Calculations on Cu2Sb-type MnAlGe (space group No. 129) with PBEsol yield a total magnetic moment per atom of 0.6 μB/atom. In the lab, MnAlGe (P4/nmm) shows a saturation moment per atom of 0.567 μB (Cu2Sb type).

With PBE+U, we obtain for the (0 1 0) facet of Li2FeCoO4 (space group No. 12) (4.2 Å thin film) a total magnetic moment per atom of 0.9 μB/atom.

With PBEsol, we obtain for the (1 0 0) facet of CuMnAs (space group No. 129) (3.5 Å thin film) (remark: not the ground state) a total magnetic moment per atom of 1.1 μB/atom.

With vdW-DF-cx, we obtain for rhombohedral CrCl3 a total magnetic moment per atom of 0.8 μB/atom. Measurements on CrCl3 (R-3) find a saturation moment per atom of 0.75 μB (rhombohedral low-temperature phase, in a saturating field, 2 K, magnetization).

With r2SCAN, we obtain for the (001) surface of PtNi2 (space group Immm) (3.9 Å film) a total magnetic moment per atom of 0.7 μB/atom.

With rVV10, we obtain for an ultrathin sheet of Mn2SbPSe6 (space group No. 146) (1-layer-thick film) a total magnetic moment per atom of 0.8 μB/atom.

With WC, we obtain for the (1 1 0) facet of CoNi3B2 (space group No. 42) (7.2 Å thin film) a total magnetic moment per atom of 0.2 μB/atom.

With r2SCAN, we obtain for MnCoSi (space group Pnma) a total magnetic moment per atom of 1.2 μB/atom.